DFT results

Crystal  Space group  Case  Method  Remark  Result  experiment
hexagonal BeHgS2  P6_3mc  -  PET-OMAD-S (machine-learned potential)  -  polycrystalline shear modulus in the Voigt-Reuss-Hill approximation 29.82 GPa; Young's modulus E in the Hill approximation 78.10 GPa; c11 91.10 GPa; c12 45.25 GPa; c13 47.92 GPa; c33 177.7 GPa  -
monoclinic TiLa2MgO6  P2_1/c  -  PBE  -  mean atomic volume 13 Å³ per atom  volume 12.10 Å³/atom (diffraction)
tetragonal Al2YScN4  P4/mmm  using the ScInAl2N4 cell parameters  PBE  -  calculated direct band gap 0.300 eV  -
cubic AlAgZn2  F-43m  -  PET-MAD-S 1.6 (machine-learned potential)  without LO-TO splitting  highest Γ-point phonon frequency 213 cm^-1  -
Co3Cu  P-6m2  -  PBE  -  enthalpy of formation 0.1 eV/atom  -
rhombohedral Sc3PrB4O12  R32  -  MACE-MPA-0+D3(BJ) (machine-learned potential)  -  c44 41.52 GPa  -
rhombohedral CuAg3Br4  R-3m  -  GFN1-xTB (tight binding)  -  electron band mass 0.50 m₀  -
tetragonal Tl2V3La3C2  P-4m2  -  PET-OMat-S (machine-learned potential)  -  enthalpy of formation 0.1 eV/atom  -
alpha-BeCl2  Ibam  +4.5% uniaxial strain along [001], other dimensions held  PET-OMAD-S+D3(BJ) (machine-learned potential)  -  E_strain 9.387 meV/atom; tension-positive uniaxial stress 3.197 GPa  -
orthorhombic W2S3Te  Imm2  -  PBE+D3(BJ)  -  enthalpy of formation -0.7 eV/atom  -
thenardite (Na2SO4)  Fddd  +3% biaxial strain in the (001) plane, other dimensions held  rSCAN  doubtful  harmonic mean of the directional hole effective masses 6.874 m₀  -
trigonal Cd2SSe  P3m1  using the Hg2SSe cell parameters  LDA  -  polycrystalline shear modulus in the Voigt-Reuss-Hill approximation 17.34 GPa; Young's modulus E in the Hill approximation 47.05 GPa; c11 80.25 GPa; c33 86.24 GPa; c44 14.91 GPa  -
molybdenum disulphide  -  2D form, ε_biax = +1.5% in plane  PBE  without LO-TO splitting  highest Γ-point phonon frequency 451 cm^-1  -
Ta3Ru2  P4/mmm  -  rSCAN  -  electronic DOS in a window of about ±0.2 eV centered on the Fermi energy 0.941 states/eV per atom  -
monoclinic PtZrSe4  P2/m  [001]–[010] shear strain: +1.12%  PBE+D3(BJ)  without LO-TO splitting  highest Γ-point phonon frequency 241 cm^-1  -
rhombohedral NbTa  R-3m  -  PBE  -  mean atomic volume 19 Å³ per atom  -
Fe3CoPtNi  P3m1  -1.5% biaxial strain in the (0001) plane  LDA  -  strain component in the direction normal to (0001) 0.890 %  -
trigonal AlIn2P2As  P3m1  biaxial ε∥ = +3%, (0001) plane  GW (G0W0@PBE)  -  calculated E_gap 0.9 eV  -
rhombohedral CrMo2N3  R-3c  -  MACE-MPA-0 (machine-learned potential)  -  polycrystalline shear modulus in the Voigt-Reuss-Hill approximation 168.5 GPa; Young's modulus E in the Hill approximation 437.2 GPa; ΔE relative to the R-3 configuration 18.55 meV/atom; Hill-averaged Poisson ratio 0.297; speed of sound (longitudinal, polycrystalline) 8.343 km s⁻¹; polycrystalline transverse sound velocity 4.484 km s⁻¹  -
rutile stannic oxide  -  under uniaxial strain of +2% in the [001] direction, other dimensions fixed  PBEsol  -  calculated E_gap 0.6 eV  unstrained SnO2 (rutile, P42/mnm): band gap 3.5 eV
Ba2PbSn3O9  P4/mmm  +2% uniaxial strain along [100]  r2SCAN  doubtful  harmonic mean of the directional hole effective masses 1.158 m₀  -
monoclinic Pt3NbS6Se2  P2/m  at 2 GPa  PBE+D3(BJ)  -  maximum distance from Pt to its first-shell neighbors 2.529 Å; relative volume variation -3.929 %  -
Sn2TeSSe2  -  sheet, +0.75% biaxial strain in its plane  PBE  doubtful  vacuum work function 5.2 eV  -
rhombohedral ZnCuO2  R3m  -  SevenNet-l3i5 (machine-learned potential)  -  enthalpy of formation -0.9 eV/atom  -